Compound; Symmetry; System; Functional; Remark; Result; experiment
B19 WIr; -; -; DFT (r2SCAN); -; "unit cell dimension a 4.457 Å; cell parameter along the b axis 2.766 Å; unit-cell parameter c 4.826 Å; density 20.99 g/cc; average nearest-neighbor distance 2.721 Å; shortest W–neighbor distance in the first coordination shell 2.721 Å"; a = 4.452, b = 2.76, c = 4.811 Å (on the paper's own axes)
tetragonal DyIrSi₃; No. 107; -; DFT (PBEsol); -; "unit cell dimension a 4.137 Å; unit-cell parameter c 9.798 Å; density 8.692 g/cc; average nearest-neighbor distance 2.474 Å; shortest Ir–neighbor distance in the first coordination shell 2.318 Å; longest center-to-vertex distance in the Ir coordination polyhedron 2.347 Å"; -
rock salt BaSe; -; -; DFT (PBEsol); -; "unit cell dimension a 6.567 Å; density 5.073 g/cc; average nearest-neighbor distance 3.284 Å"; a = 6.62 Å (rock-salt), density 5.02 g/cm³ (B1)
tetragonal Na₂HgSnSe₄; No. 82; -; DFT (PBEsol); -; "unit cell dimension a 6.732 Å; unit-cell parameter c 10.74 Å; density 4.649 g/cc; average nearest-neighbor distance 2.640 Å; mean bond length at the Se site for 4-fold coordination 2.740 Å"; -
Cd2HgS2Te; Imm2; -; hybrid DFT (HSE06); -; "unit cell dimension a 4.334 Å; cell parameter along the b axis 12.98 Å; unit-cell parameter c 6.091 Å; density 5.983 g/cc; average nearest-neighbor distance 2.599 Å; shortest Hg–neighbor distance in the first coordination shell 2.583 Å"; -
trigonal Si₃C; No. 156; under an applied pressure of 9 GPa; DFT (r2SCAN); doubtful: the cell's symmetry or starting geometry may have kept it from a lower structure; "unit cell dimension a 3.067 Å; unit-cell parameter c 19.13 Å; density 3.078 g/cc; average nearest-neighbor distance 1.987 Å; shortest C–neighbor distance in the first coordination shell 1.855 Å; longest center-to-vertex distance in the C coordination polyhedron 1.904 Å"; -
orthorhombic Sc₂Ga₃AlN₆; No. 65; -; hybrid DFT (HSE06); -; "unit cell dimension a 4.324 Å; cell parameter along the b axis 12.78 Å; unit-cell parameter c 4.311 Å; density 5.718 g/cc; average nearest-neighbor distance 2.087 Å"; -
monoclinic Ge₃STe₂; No. 8; -; DFT (r2SCAN); -; "unit cell dimension a 7.779 Å; cell parameter along the b axis 4.068 Å; unit-cell parameter c 9.874 Å; density 5.380 g/cc; average nearest-neighbor distance 2.634 Å; lattice parameter β (conventional cell) 93.66 deg"; -
TlScF6; R-3; +1.2% uniaxial strain along [0001]; DFT (r2SCAN); -; "unit cell dimension a 5.322 Å; unit-cell parameter c 14.89 Å; density 4.955 g/cc; average nearest-neighbor distance 2.038 Å; shortest F–neighbor distance in the first coordination shell 2.019 Å; longest center-to-vertex distance in the F coordination polyhedron 2.166 Å"; -
hexagonal IrB; No. 194; -; DFT (r2SCAN); -; "unit cell dimension a 3.483 Å; unit-cell parameter c 3.994 Å; density 16.07 g/cc; average nearest-neighbor distance 2.121 Å"; -
rhombohedral ordered Ge₀.₆₂₅Sn₀.₃₇₅; No. 160; -; DFT (r2SCAN); -; "unit cell dimension a 4.260 Å; unit-cell parameter c 41.77 Å; density 5.457 g/cc; average nearest-neighbor distance 2.569 Å"; -
trigonal WMo₂O₈; No. 164; (0001)-plane biaxial strain: +1.5%; r²SCAN+rVV10; -; "unit cell dimension a 5.721 Å; unit-cell parameter c 5.806 Å; density 5.082 g/cc; average nearest-neighbor distance 1.790 Å; shortest O–neighbor distance in the first coordination shell 1.708 Å; longest center-to-vertex distance in the O coordination polyhedron 1.933 Å"; -
InNbO4; Pnc2; +1.2% biaxial strain in the (001) plane; DFT (r2SCAN); -; "unit cell dimension a 5.262 Å; cell parameter along the b axis 4.889 Å; unit-cell parameter c 5.735 Å; density 6.116 g/cc; average nearest-neighbor distance 1.948 Å; shortest O–neighbor distance in the first coordination shell 1.879 Å"; -
orthorhombic Zr₂TaRu₆In₃; No. 65; -; DFT (r2SCAN); -; "unit cell dimension a 4.553 Å; cell parameter along the b axis 13.67 Å; unit-cell parameter c 6.390 Å; density 10.98 g/cc; average nearest-neighbor distance 2.744 Å"; -
tetragonal LaSc₂Ga₂; No. 139; -; DFT (r2SCAN); -; "unit cell dimension a 4.439 Å; unit-cell parameter c 12.29 Å; density 5.052 g/cc; average nearest-neighbor distance 2.830 Å"; -
Zn2STe; R3m; -; DFT (r2SCAN); -; "unit cell dimension a 4.074 Å; unit-cell parameter c 19.97 Å; density 5.039 g/cc; average nearest-neighbor distance 2.414 Å; shortest Zn–neighbor distance in the first coordination shell 2.321 Å; longest center-to-vertex distance in the Zn coordination polyhedron 2.638 Å"; -
trigonal ordered Sc₀.₅Al₀.₅N; No. 156; under an applied pressure of 5 GPa; DFT (r2SCAN); -; "unit cell dimension a 3.300 Å; unit-cell parameter c 5.111 Å; density 3.443 g/cc; average nearest-neighbor distance 1.923 Å; shortest Al–neighbor distance in the first coordination shell 1.860 Å; longest center-to-vertex distance in the Al coordination polyhedron 1.964 Å"; -
trigonal ordered Si₀.₅Ge₀.₅; No. 156; (0001)-plane biaxial strain: +4.5%; DFT (r2SCAN); -; "unit cell dimension a 4.090 Å; unit-cell parameter c 15.86 Å; density 3.639 g/cc; average nearest-neighbor distance 2.416 Å; shortest Si–neighbor distance in the first coordination shell 2.406 Å; longest center-to-vertex distance in the Si coordination polyhedron 2.482 Å"; -
Cu2ZnGeTe4; I-42m; -; DFT (r2SCAN); -; "unit cell dimension a 6.026 Å; unit-cell parameter c 11.99 Å; density 5.918 g/cc; average nearest-neighbor distance 2.580 Å"; a = 5.999 Å (reported as stannite, Cu/Zn disorder likely, X-ray diffraction), density 6.067 g/cm³ (stannite, 300 K, X-ray)
SrAg2GeS4; I222; -; DFT (PBEsol); -; "unit cell dimension a 6.723 Å; cell parameter along the b axis 6.786 Å; unit-cell parameter c 7.623 Å; density 4.815 g/cc; average nearest-neighbor distance 2.399 Å"; SrAg2GeS4 (tetragonal, I-42m): density 4.688 g/cm³ (calculated from X-ray cell)
monoclinic TlAsF₄; No. 5; -; DFT (r2SCAN); doubtful: two programs disagree under PBEsol; "unit cell dimension a 7.918 Å; cell parameter along the b axis 4.749 Å"; -
orthorhombic CrReFeAl; No. 47; -; DFT (PBEsol); -; "unit cell dimension a 2.945 Å; cell parameter along the b axis 3.990 Å; unit-cell parameter c 4.191 Å; density 10.82 g/cc; average nearest-neighbor distance 2.479 Å; mean bond length at the Cr site for 14-fold coordination 2.688 Å"; -
stannite-type CuMn2InSe4; I-42m; -0.75% biaxial strain in the (001) plane; hybrid DFT (HSE06); -; "unit cell dimension a 5.823 Å; unit-cell parameter c 11.89 Å; density 4.977 g/cc; average nearest-neighbor distance 2.499 Å; shortest Mn–neighbor distance in the first coordination shell 2.552 Å; longest center-to-vertex distance in the Mn coordination polyhedron 2.552 Å"; unstrained CuMn2InSe4 (I-42m): a = 5.811, c = 11.574 Å (powder X-ray diffraction)
rhombohedral ordered In₀.₂Ga₀.₈As; No. 160; -; DFT (r2SCAN); -; "unit cell dimension a 4.068 Å; unit-cell parameter c 49.98 Å; density 5.344 g/cc; average nearest-neighbor distance 2.466 Å"; -